Calculated properties

Within RPBE, the (0001) surface plane of Cu8ZrMg3 (P3m1, trigonal) (remark: on the Mg side of (0001), next to Cu and Mg) is found to have a RPBE dissociative adsorption energy of H2O (adjacent fragments) of -1.02 eV. Within r²SCANh, Cu16AlB15Se32 (I-4) is found to have a mean atomic volume of 17.1 Å^3/atom. Within DFT (r2SCAN), Na2O (Fm-3m, cubic) (NM calculation) is found to have an E_form of -1.36 eV/atom. Measurements on Na2O (Fm-3m) find a formation enthalpy of -100.9 kcal/mol. Al3BC3 (P63/mmc, hexagonal) was studied in hybrid DFT (HSE06), where its mean atomic volume equals 11.3 Å^3/atom. Within DFT (r2SCAN), Hf3B2 (P4/mbm, tetragonal) is found to have a γ (most stable face and termination, B-rich limit) of 1.81 J/m2 and a B-rich-limit work function ϕ of the energetically favoured termination of the easiest-to-form face of 3.43 eV. Within DFT (r2SCAN), Zr4YN5 (Immm, orthorhombic) is found to have a theoretical electronic band gap of 0.00 eV. Within DFT (r2SCAN), Mo2Zn3O9 (P21/m, monoclinic) is found to have a mean atomic volume of 14.6 Å^3/atom. Experimentally, it has a volume of 14.68 Å³/atom (diffraction). The (010) surface plane of Ti2RaO5 (Pnma, orthorhombic) was studied in DFT (r2SCAN), where its surface energy equals 0.75 J/m2. The (115) surface plane of Rh14Sr5B10 (Fmmm, orthorhombic) was studied in the study of adsorption in HSE06+D4 (starting from r²SCAN's structures), where its adsorption energy E_ads of CO calculated using HSE06 with the D4 dispersion correction equals -2.30 eV. Within DFT (r2SCAN), the (001) surface plane of Re3W2Ti3 (Immm, orthorhombic) (remark: on the first side of (001), next to Re and Ti) is found to have an energy of dissociatively adsorbed H2O with adjacent fragments, using the r²SCAN functional of -3.15 eV. Within hybrid DFT (HSE06), ZrHf2N4 (I-42d, tetragonal) is found to have a theoretical smallest direct band-gap energy Eg,dir of 1.77 eV and a theoretical Eg^SOC of 1.69 eV. Within r²SCAN+rVV10, InSrI3 (Cmcm, orthorhombic) is found to have a mean atomic volume of 42.1 Å^3/atom. CuAu-ordered Ga2SbAs (P-4m2, tetragonal) was studied in r²SCAN+rVV10, where its mean atomic volume equals 25.4 Å^3/atom. Within r²SCAN+rVV10, InSbSe (Pm, monoclinic) is found to have a crystal density of 5.22 g cm⁻³, an energy relative to competing phases of 28 meV per atom and a crystal binding energy relative to isolated atoms of 3.11 eV/atom. Within r²SCAN+rVV10, the (110) surface plane of spinel SnInCuS4 (Imma, orthorhombic) (remark: may be polar) is found to have a surface energy of 0.67 J/m2. Within DFT (r2SCAN), Ti3SnO8 (Immm) is found to have a crystal density of 4.98 g cm⁻³, an energy relative to competing phases of 37 meV per atom and a crystal binding energy relative to isolated atoms of 6.26 eV/atom. Hf3GeO8 (I-42m, tetragonal) was studied in r²SCAN+rVV10, where its incompressibility equals 235 GPa. Within DFT (r2SCAN), the (112) surface of GdCoIn5 (P4/mmm) (remark: on (112), O next to Gd, H to Gd and In) is found to have a r2SCAN H2O* dissociation barrier of 0.89 eV, an activation barrier Ea for dissociative adsorption of H2O(g) calculated with the r2SCAN functional of 0.08 eV, an energy of dissociatively adsorbed H2O with adjacent fragments, using the r²SCAN functional of -0.93 eV and a r2SCAN transition-state energy for H2O dissociation of 0.082 eV. Within DFT (r2SCAN), In3Pd7 (C2/m, monoclinic) is found to have a theoretical electronic band gap of 0.00 eV. ZrSiSe (P4/nmm) was studied in DFT (r2SCAN), where its crystal density equals 5.80 g cm⁻³, its energy relative to competing phases equals -87 meV per atom, its crystal binding energy relative to isolated atoms equals 5.50 eV/atom and its electronic density of states at the Fermi level N(EF) equals 0.08 per eV per atom. In experiments on ZrSiSe (P4/nmm), the density is 5.98 g/cm³ (tetragonal, X-ray density). The (100) surface plane of Ru3HfB (Pm-3m, cubic) was studied in DFT (r2SCAN), where its r2SCAN Ead(CO) equals -2.726 eV. Cu2CdSnSe3S (Cm) was studied in HSE06 with spin-orbit coupling, where its HSE06 direct–fundamental gap difference including SOC equals 0.00 eV and its decrease in the HSE06 bandgap on including SOC equals 0.05 eV. Ag32MoSc31 (Im-3m, cubic) was studied in DFT (r2SCAN), where its magnetic moment equals 0.00 μB/atom. The (111) surface of ZrOsBe4 (F-43m) was studied in DFT (r2SCAN), where its surface energy equals 2.35 J/m2. Within hybrid DFT (HSE06), MoTi7Ni16O32 (P-43m, cubic) is found to have an E_form of -2.15 eV/atom. Within DFT (r2SCAN), RuSi4P4 (P1, triclinic) is found to have an E_form of -0.41 eV/atom. Within r²SCAN+rVV10, Sc4PS2 (Cmcm, orthorhombic) is found to have an incompressibility of 103 GPa. The (201) surface plane of α-TeO2 (P41212, tetragonal) was studied in r²SCAN+U+rVV10, where its surface energy equals 0.66 J/m2. TiWO4 (P2/m) was studied in r²SCAN+U, where its incompressibility equals 242 GPa. Within r²SCAN+rVV10, AcFeN2 (P4/nmm) is found to have an E_form of -0.85 eV/atom. Nb7CrBa8O28 (Cm, monoclinic) was studied in DFT (r2SCAN), where its theoretical electronic band gap equals 0.58 eV. The (112) surface plane of CuBaSb2 (P4/nmm, tetragonal) was studied in r²SCAN+rVV10, where its work function equals 3.75 eV.